Computed values

Task: estimate the DFT-PBE result for HfTaNb2C4 in P-6m2 (-1.5% uniaxial strain along [0001]).
Answer: V/N 13 Å³ per atom

Task: estimate the DFT-PBEsol result for K6Cl5I in Cmmm.
Answer: V/N 32 Å³ per atom

Q: What does DFT-r2SCAN give for the Ti-Ta-Co compound Ti2TaCo3 in Cm?
A: The heat of formation is 0.0 eV per atom.

Q: What does DFT-PBEsol give for Si8C7Ge in Pm (-1% equibiaxial strain in (100))?
A: The longest C–neighbour distance in the first coordination sphere is 1.987 Å and the strain perpendicular to the (100) plane is 0.617 %.

Task: estimate the DFT-PBEsol result for the Fe-Pt-Ni compound Fe2PtNi in Pmmm.
Answer: V/N 12 Å³ per atom

Task: estimate the DFT-PBEsol result for zincblende zinc selenide (remark: without LO-TO splitting).
Answer: ω_max(Γ) 209 cm-1
As measured, it has a highest zone-centre phonon of 205 cm⁻¹ (zinc blende, powder, 300 K, Raman scattering).

Task: estimate the MACE-MPA-0 (machine-learned potential) result for the chromium tungsten nitride CrWN2 in Pmm2 (+1% uniaxial strain parallel to [010]).
Answer: strain-induced change in total energy 1.304 meV/atom and uniaxial stress σ (positive in tension) 4.641 GPa

Task: estimate the MACE-MPA-0 (machine-learned potential) result for AsGa3N2Sb2 in Cm.
Answer: bulk elastic modulus 37 GPa

Task: estimate the LDA (VWN) result for the gadolinium ruthenium nickel silicide GdRuNiSi2 in I-4m2 (+0.75% uniaxial strain parallel to [001]).
Answer: total magnetic moment per atom 1.4 μB per atom

Task: estimate the rigid-ion Morse (force field) result for the magnesium zinc oxide MgZnO2 in C2/m.
Answer: V/N 9 Å³ per atom

Q: What does DFT-r2SCAN give for In2SeS in Pmn21 (+1.6% equibiaxial strain in (001))?
A: The V/N is 27 Å³ per atom.

Task: estimate the B3PW91 result for rocksalt potassium bromide in Fm-3m.
Answer: calculated direct band gap 5.946 eV
Experiment gives it an optical gap of 6.7 eV (lowest absorption peak).

Task: estimate the DFT-PBE result for AgTaO3 in Pm-3m (-2% biaxial strain in the (001) plane).
Answer: calculated E_gap 1.8 eV

Q: What does DFT-r2SCAN give for the gallium aluminum phosphide Ga2AlP3 in P3m1 (+1% equibiaxial strain in (0001))?
A: The strain-induced change in total energy is 2.521 meV/atom and the mean in-plane normal stress in the tension-positive convention is 1.996 GPa.

Task: estimate the DFT-PBEsol result for In2O3 in C2/m (-0.5% uniaxial strain along [001]).
Answer: calculated direct band gap 0.894 eV
Experiment gives unstrained In2O3 (cubic, Ia-3) a band gap of 2.8 eV (direct).

Q: What does DFT-PBEsol give for ThSb2 (thorium diantimonide) in P4/nmm (+1.5% biaxial (110) strain at constant perpendicular cell length)?
A: The density of states within about 0.2 eV of the Fermi energy is 0.400 states/eV per atom, the strain-induced change in total energy is 7.459 meV/atom and the mean in-plane normal stress in the tension-positive convention is 2.694 GPa.

Q: What does DFT-r2SCAN give for the Ni-In compound NiIn4 in I4/mmm?
A: The heat of formation is 0.0 eV per atom.

Task: estimate the DFT-PBEsol result for the lanthanum yttrium aluminum oxide LaYAl2O6 in R32 (+1.6% biaxial (0001) strain at constant perpendicular cell length).
Answer: mean nearest-neighbour (NN) spacing 2.007 Å, shortest Y–neighbor distance in the first coordination shell 2.293 Å and longest Y–neighbour distance in the first coordination sphere 2.293 Å

Task: estimate the DFT-PBE result for the indium gallium yttrium nitride InGaY2N4 in P-42m (+1.5% equibiaxial strain in (100)).
Answer: c-axis lattice parameter 5.036 Å, theoretical density 5.369 g/cc, mean nearest-neighbour (NN) spacing 2.118 Å, shortest Y–neighbor distance in the first coordination shell 2.251 Å, longest Y–neighbour distance in the first coordination sphere 2.252 Å and strain perpendicular to the (100) plane -2.177 %

Task: estimate the DFT-PBEsol result for In2ClBr in Amm2.
Answer: electron effective mass m* 0.20 m0

Task: estimate the HSE06@PBE result for h-BN-type magnesium oxide (-1.6% equibiaxial strain in (11-20)).
Answer: calculated E_gap 5.0 eV
As measured, unstrained MgO (phase not stated) has a band gap of 7.8 eV (bulk value, approximate).

Task: estimate the DFT-PBEsol result for cubic cesium lead bromide in Pm-3m.
Answer: ν (Hill average) 0.323, polycrystalline longitudinal sound velocity 2.656 km/s, isotropic aggregate V_S 1.357 km/s and Debye characteristic temperature from elastic data 131.6 K

Q: What does DFT-PBEsol give for the Mn-Pt-Ni compound Mn2PtNi5 in Pmmm (+1% uniaxial strain parallel to [100])?
A: The longest Pt–neighbour distance in the first coordination sphere is 2.584 Å and the ⟨ε_⊥⟩ is -0.344 %.

Task: estimate the PBE+U result for β-Gd2B4O9.
Answer: V/N 10 Å³ per atom